HISS run on CS2 [Pbcn], under 0.5 GPa pressure (remark: doubtful) finished: effective mass of electrons = 1.23 m₀
DFT-r2SCAN run on barium calcium sulfide (BaCa3S4) [P4/mmm] finished: lowest ω_opt(Γ) (< 0 if imaginary) = 61.51 1/cm
DFT-PBEsol run on Hg4Zn2SeTe5 [Cm] finished: heat of formation = -0.22 eV/atom
r2SCAN+D3(BJ) run on tungsten vanadium molybdenum selenide (WV2MoSe8) [Cm], -0.8% (100) biaxial strain finished: density of electronic states g(E) within roughly 0.4 eV on either side of the Fermi level = 0.370 states/eV per atom, energy difference ΔE with respect to the unstrained lattice = 1.743 meV/atom, ⟨σ∥⟩ (tension positive) = -1.760 GPa
r2SCAN+SOC run on TaSnSe2 [P63/mmc] finished: heat of formation = -0.68 eV/atom
DFT-HSE06 run on manganese gallium germanide (Mn5Ga2Ge) [I-4m2], -2% (001) biaxial strain (remark: not the ground state) finished: density of electronic states g(E) within roughly 0.4 eV on either side of the Fermi level = 0.417 states/eV per atom, highest spin magnetic moment among all atomic sites = 4.424 μB
DFT-HSE06 run on layered perovskite Ca3Ti2O7, under 20 GPa pressure finished: calculated Eg (direct) = 4.256 eV [expt.: Ca3Ti2O7 (Cmc21) at ambient pressure: band gap 3.94 eV (single crystal, 300 K, optical absorption)]
r2SCAN+SOC run on C8H32B6CrO2 [P2_1/c] (remark: not the ground state; doubtful: the run may have ended in a false, metastable or unconverged electronic or spin state) finished: net magnetic moment μ = 0.04 Bohr magnetons per atom
PET-OMAD-S (machine-learned potential) run on V5Ir intermetallic [Cmmm], +3% (100) biaxial strain finished: atomic volume = 13.3 A^3/atom
PET-OMat-S (machine-learned potential) run on hafnium vanadium germanide (Hf2VGe2) [P4/mbm] finished: Voigt–Reuss–Hill shear modulus = 85.99 GPa, isotropic Young's modulus in the Voigt–Reuss–Hill (VRH) scheme = 215.5 GPa, elastic stiffness coefficient c11 = 236.9 GPa, elastic stiffness coefficient c12 = 125.5 GPa, elastic stiffness coefficient c13 = 87.68 GPa, elastic stiffness coefficient c33 = 235.6 GPa
DFT-r2SCAN run on Ti2NiAl3 [Cmmm] finished: density of electronic states g(E) within roughly 0.2 eV on either side of the Fermi level = 0.691 states/eV per atom
DFT-r2SCAN run on vanadium tantalum carbide (V2TaC2) [C2/c] finished: compression modulus = 237 GPa
DFT-PBEsol run on FeCo2Pd intermetallic [P4/mmm] finished: density of electronic states g(E) within roughly 0.2 eV on either side of the Fermi level = 0.918 states/eV per atom, Fermi velocity averaged over the Fermi surface = 3.423 10⁵ m/s, spin polarization near the Fermi level = -65.31 %, highest spin magnetic moment among all atomic sites = 2.764 μB, MAE (positive for easy axis) = -0.025 meV/atom, Ku = -0.346 MJ/m³
DFT-PBEsol run on MgLa2SiO6 [R-3] finished: hole effective mass (harmonic mean over directions) = 1.757 m₀
DFT-PBEsol run on V4Zn4Co intermetallic [I4/mmm], constrained to the V4CoNi4 lattice finished: density of electronic states g(E) within roughly 0.2 eV on either side of the Fermi level = 0.830 states/eV per atom
DFT-r2SCAN run on cadmium tin arsenide (CdSnAs2) [Cm], constrained to the HgSnAs2 lattice finished: density of electronic states g(E) within roughly 0.2 eV on either side of the Fermi level = 0.140 states/eV per atom